Computed values

P1 Sb1 Y2 (P4/mmm) by GGA-PBEsol → density 5.399 g/cm³, nearest-neighbor distance averaged over all atoms 2.939 angstrom, lattice constant a 4.156 angstrom, lattice parameter c 5.884 angstrom, average distance from the Y site to its 6 nearest neighbors 2.940 angstrom
β1-Cu3Al, +1% uniaxial strain along [001] by r²SCAN → density 7.466 g/cm³, nearest-neighbor distance averaged over all atoms 2.505 angstrom, smallest first-neighbour distance of copper 2.505 angstrom, longest center-to-vertex distance in the Cu coordination polyhedron 2.505 angstrom, average lateral strain -0.429 %
Co1 Lu6 O12 (R-3) by r²SCAN → density 9.294 g/cm³, nearest-neighbor distance averaged over all atoms 2.042 angstrom, lattice constant a 9.442 angstrom, lattice parameter c 9.030 angstrom, average distance from the Lu site to its 7 nearest neighbors 2.262 angstrom
Hg3 Pb2 Te5 (I-4m2) by r²SCAN → density 6.821 g/cm³, nearest-neighbor distance averaged over all atoms 2.919 angstrom, lattice constant a 4.768 angstrom, lattice parameter c 35.42 angstrom, average distance from the Pb site to its 4 nearest neighbors 3.144 angstrom
WZ AlAs by r²SCAN → density 3.700 g/cm³, nearest-neighbor distance averaged over all atoms 2.456 angstrom, lattice constant a 4.004 angstrom, lattice parameter c 6.587 angstrom, minimum distance from Al to any other atom 2.456 angstrom [expt.: AlAs (phase not stated): density = 3760 kg/m³ (4 K)]
In2 Mg3 Se6 (R3) by GGA-PBEsol → density 4.249 g/cm³, nearest-neighbor distance averaged over all atoms 2.558 angstrom, lattice constant a 7.225 angstrom, lattice parameter c 20.13 angstrom, avg. distance from Mg to its 4 NNs 2.571 angstrom
beta-Ga2Se3 (Cc) by r²SCAN → density 4.935 g/cm³, nearest-neighbor distance averaged over all atoms 2.382 angstrom, lattice constant a 11.78 angstrom, lattice parameter b 6.762 angstrom, lattice parameter c 7.398 angstrom, β (conventional cell) 120.7 degrees [expt.: a = 6.661, b = 11.652, c = 6.649 Å (X-ray powder diffraction, on the paper's own axes)]
Li1 P3 Si2 (Imm2) by r²SCAN → density 2.273 g/cm³, nearest-neighbor distance averaged over all atoms 2.250 angstrom, avg. distance from Li to its 4 NNs 2.427 angstrom
Cd1 Mg2 Se4 Zn1 (Cm) by r²SCAN → density 4.328 g/cm³, nearest-neighbor distance averaged over all atoms 2.524 angstrom, lattice constant a 15.47 angstrom, lattice parameter b 4.186 angstrom, lattice parameter c 7.256 angstrom, β (conventional cell) 117.7 degrees
MgCuZn3O5 (Imm2) by r²SCAN → density 5.162 g/cm³, nearest-neighbor distance averaged over all atoms 1.963 angstrom, lattice constant a 3.199 angstrom, lattice parameter b 3.202 angstrom, lattice parameter c 22.86 angstrom, average distance from the Cu site to its 4 nearest neighbors 1.969 angstrom
Ga1 In2 N4 Sc1 (R3m) by GGA-PBEsol → density 7.302 g/cm³, nearest-neighbor distance averaged over all atoms 2.233 angstrom, lattice constant a 3.193 angstrom, lattice parameter c 30.93 angstrom, average distance from the Ga site to its 6 nearest neighbors 2.182 angstrom
Ti2Ga3N5 (Imm2) by GGA-PBEsol → density 5.354 g/cm³, nearest-neighbor distance averaged over all atoms 1.952 angstrom, lattice constant a 3.195 angstrom, lattice parameter b 16.19 angstrom, lattice parameter c 4.496 angstrom, average distance from the Ti site to its 4 nearest neighbors 1.982 angstrom